{"compound": "Li₂ZnH₄", "space_group": "Fd3̄m", "method": "r2SCAN", "atomic volume [A^3/atom]": 8.6}
{"compound": "Be₃Al₂Si₆O₁₈ beryl", "system": "neutral missing Si atom, silicon-rich environment", "method": "r2SCAN", "defect formation enthalpy ΔHf [eV]": 14.49}
{"compound": "ordered Cu₃Ga₀.₅Al₀.₅", "space_group": "P6̄m2", "method": "r2SCAN", "heat of formation [eV atom⁻¹]": -0.15}
{"compound": "L10 AgSbTe₂", "method": "r2SCAN+rVV10", "atomic volume [A^3/atom]": 27.7, "expt.": "volume 27.91 Å³/atom (293 K, diffraction)"}
{"compound": "β-Li₃VO₄", "method": "DD-r2SCANH", "minimum direct energy gap less the fundamental gap with the dielectric-dependent hybrid DD-r²SCANH [eV]": 0.07}
{"compound": "LaPtCuSn₂", "space_group": "P4/nmm", "method": "r2SCAN", "atomic volume [A^3/atom]": 22.2}
{"compound": "Y₂Ru₂Al", "space_group": "I4/mmm", "method": "r2SCAN", "calculated Eg [eV]": 0.00}
{"compound": "CaLuPt2", "space_group": "Fm-3m", "method": "r2SCAN", "net spin moment [μB/atom]": 0.00}
{"compound": "⅓ H + ⅓ N + ⅓ OH on the C face of 3C-SiC(111) at −0.5% strain", "method": "Our DFT code (r2SCAN)", "surface ionization potential [eV]": 5.51, "surface electron affinity [eV]": 3.83}
{"compound": "SiO2: α-quartz with 1 B and 2 N added, and 1 O and 1 Si removed, structure 9ff429", "method": "r2SCAN", "net change in energy since the start [eV]": -2.66}
{"compound": "Nb3Re", "space_group": "Fm-3m", "method": "r2SCAN", "atomic volume [A^3/atom]": 16.9}
{"compound": "BaY₂NiO₅", "space_group": "Immm", "system": "neutral missing O atom, oxygen-rich environment", "method": "r2SCAN+U", "defect formation enthalpy ΔHf [eV]": 5.00}
{"compound": "DyGa₃Te₄", "space_group": "P2/m", "method": "r2SCAN", "remark": "4f levels left out", "calculated smallest valence-to-conduction band separation at the same k-point [eV]": 0.20}
{"compound": "three-coordinated fluorine next to tin and scandium in polar-phase HfO₂ with Δμ(O) set to −2 eV", "method": "VASP (HSE06 single points, Freysoldt)", "trap depth of the first electron [eV]": 1.57, "first-electron relaxation energy [eV]": 1.41, "vertical trap depth of the first electron [eV]": 2.98, "binding energy [eV]": 0.262}
{"compound": "Ba₂Bi", "space_group": "I4/mmm", "method": "PBE", "density ρ [g cm⁻³]": 5.83, "formation energy with respect to competing phases [meV per atom]": 25, "cohesive energy per atom [eV atom⁻¹]": 2.90, "electronic density of states at the Fermi level N(EF) [per eV per atom]": 0.58}
{"compound": "TbNi₂Si₂", "space_group": "I4/mmm", "method": "r2SCAN", "heat of formation [eV atom⁻¹]": -0.88}
{"compound": "LuMg₂", "space_group": "P4/nmm", "system": "interstitial H atom", "method": "PBE", "H binding energy (one added atom) [eV]": 0.98, "change in cell volume induced by one extra hydrogen atom [Å3]": 1.9, "change in total cell magnetisation on addition of one hydrogen atom [Bohr magnetons]": 0.00}
{"compound": "PtIrCl₇F", "space_group": "C2", "method": "HSE06", "calculated smallest valence-to-conduction band separation at the same k-point [eV]": 2.60}
{"compound": "GaSe with 10^17.68 cadmium dopant atoms per cubic centimetre, synthesized at 900 °C with the anion share set to 0.77", "method": "VASP (PBEsol with hybrid band edges)", "remark": "in holes, at the solubility limit", "doping limit in cm⁻³ (log10)": 16.30}
{"compound": "Ni₄SiP", "space_group": "P4/mmm", "method": "r2SCAN", "heat of formation [eV atom⁻¹]": -0.46}
{"compound": "LaRh2In", "space_group": "Fm-3m", "method": "PBE", "atomic volume [A^3/atom]": 20.0}
{"compound": "CaSi₂", "space_group": "I4₁/amd", "method": "r2SCAN", "density ρ [g cm⁻³]": 2.60, "formation energy with respect to competing phases [meV per atom]": 24, "cohesive energy per atom [eV atom⁻¹]": 4.21, "electronic density of states at the Fermi level N(EF) [per eV per atom]": 0.25, "expt.": "density 2.58 g/cm³ (α-ThSi2 type, high-pressure high-temperature synthesised form, X-ray diffraction)"}
{"compound": "Zr₄Cu₇Ga₄", "space_group": "P4̄3m", "method": "r2SCAN", "density ρ [g cm⁻³]": 7.87, "formation energy with respect to competing phases [meV per atom]": 64, "cohesive energy per atom [eV atom⁻¹]": 4.44, "electronic density of states at the Fermi level N(EF) [per eV per atom]": 0.31}
{"compound": "BaLa₃", "space_group": "Pm3̄m", "system": "(111)-oriented surface", "method": "PBE", "γ_surf [J/m2]": 0.54}